Simulation summary

Crystal	Space group	System	Functional	Remark	Result	expt.
CdIn2S4 (cadmium thioindate)	Ama2	-	HSE06@PBE	-	calculated band gap Eg 2.0 eV	CdIn2S4 (Fd-3m): band gap = 2.35 eV (single crystal, room-temperature optical absorption)
MgAl2S2Se2	I41md	-	PET-OMAD-S (machine-learned potential)	-	lowest zone-center optical phonon frequency (negative if imaginary) 92.86 cm-1	-
rock-salt mercury(II) selenide	Fm-3m	-	GGA-PBEsol	-	elastic modulus C44 19.66 GPa; Hill-averaged Poisson ratio 0.361; aggregate compressional wave velocity VP 3.183 km s⁻¹; vt (polycrystal) 1.484 km s⁻¹; Debye temperature from elastic constants 175.3 K	HgSe (F-43m): Poisson's ratio = 0.361 (isotropic average of measured elastic constants), Debye temperature = 151 K (from elastic constants, 10 MHz pulse-echo elastic constants)
Cd3CTe	Pmmm	at 4 GPa	GGA-PBE	doubtful	lattice constant b 4.323 Å; shortest bond length from C to its first coordination sphere 2.162 Å; first-shell C bond distance (max.) 2.162 Å	-
Ti2VCu3	P3m1	at 15 GPa	RPBE	-	average DOS within approximately ±0.2 eV of the Fermi level 0.827 states/eV per atom	-
CsGaF4	I-4m2	-	GGA-PBE	-	volume per atom 22 A^3/atom	-
ilmenite-type ZnGeO3	R-3	at 4.5 GPa	GGA-PBEsol	-	lattice parameter a 4.954 Å; c 13.67 Å; D_calc 6.376 g/cc; average nearest-neighbor distance 1.891 Å; shortest bond length from Ge to its first coordination sphere 1.869 Å; first-shell Ge bond distance (max.) 1.934 Å	ZnGeO3 (ilmenite type, high-pressure phase, R-3): a = 4.957, c = 13.86 Å
TiMoN	I41md	+1.6% biaxial strain in the (001) plane	SevenNet-l3i5 (machine-learned potential)	-	volume per atom 12 A^3/atom	-
Li2NiH4	I4/mmm	-	MACE-MPA-0+D3(BJ) (machine-learned potential)	-	elastic modulus C11 112.1 GPa; elastic modulus C12 -7.51 GPa; elastic modulus C13 3.96 GPa; elastic modulus C33 66.82 GPa; elastic modulus C44 4.25 GPa	-
GdCuSn	P63mc	+1% uniaxial strain along [1-100]	GGA-PBE	doubtful	average DOS within approximately ±0.2 eV of the Fermi level 0.181 states/eV per atom; spin polarization ratio near the Fermi energy 17.29 %	-
MgCd2STe2	Imm2	+1% biaxial strain in the (100) plane	PET-OMat-S (machine-learned potential)	-	volume per atom 32 A^3/atom	-
cubic disilver oxide	Pn-3m	-	WC	-	E_f -0.1 eV/atom	formation enthalpy = -31 kJ/mol (cubic, 298 K)
ZrTa2N3	C2/m	at 5 GPa	optB88-vdW	-	calculated band gap Eg 0.0 eV	-
CdMgSSe	P3m1	+0.5% biaxial strain in the (11-20) plane	GGA-PBEsol	-	volume per atom 26 A^3/atom	-
MgHgH3F	Amm2	at 4 GPa	GGA-PBEsol	-	volume per atom 11 A^3/atom	-
GaAl	Cmmm	-	GGA-PBEsol	-	E_f 0.0 eV/atom	-
SnGeN2	I-42d	-	DFT-LDA	-	calculated band gap Eg 0.0 eV	-
NbTa2O6	P-3m1	+1.2% biaxial strain in the (0001) plane	GGA-PBE	-	lowest zone-center optical phonon frequency (negative if imaginary) -166.7 cm-1	-
Li2SnN2	P-3m1	+1.5% uniaxial strain along [0001]	GW (G0W0@LDA)	-	calculated band gap Eg 3.0 eV	-
BaFe2S4	I4/m	-0.5% uniaxial strain along [001]	MACE-MPA-0 (machine-learned potential)	-	strain energy 0.161 meV atom⁻¹; stress along the uniaxial loading direction (positive for tension) -0.505 GPa	-
PtNi5	C2/m	-	PBE+rVV10L	-	net spin moment 0.6 μB per atom	-
LiMg2Tl	Fm-3m	-	WC	-	average DOS within approximately ±0.2 eV of the Fermi level 0.278 states/eV per atom; average electron speed at the Fermi level 7.095 10⁵ m/s	-
WSe3 (tungsten triselenide)	P-421m	-	r²SCAN	doubtful: it includes the strain energy of another functional's geometry	E_f -0.1 eV/atom	-
cubic SrF2	Fm-3m	-	revPBE	-	lowest zone-center optical phonon frequency (negative if imaginary) 178.2 cm-1	-